Calculated properties

crystal & space group & system & method & result & experiment \\
\hline
anti-ThCr2Si2-type La2BiO2 & - & - & r²SCAN+rVV10 & net spin moment 0.00 μB per atom & - \\
lithium iodate & Pnma, No. 62 & (001)-oriented surface & r2SCAN & surface formation energy 0.33 J m⁻² & - \\
boron thiophosphate & I-4, No. 82 & - & HSE06 & calculated minimum direct band gap 3.41 eV & BPS4 (alloy, Ibam): band gap = 3.3 eV (UV-vis-NIR spectroscopy) \\
nickel tin iodide (Ni2SnI6) & R3m, No. 160 & - & r²SCAN+rVV10 & theoretical density 5.58 g/cm^3; energy relative to the most stable decomposition products 47 meV/atom; cohesive energy of the solid 2.80 eV/atom & - \\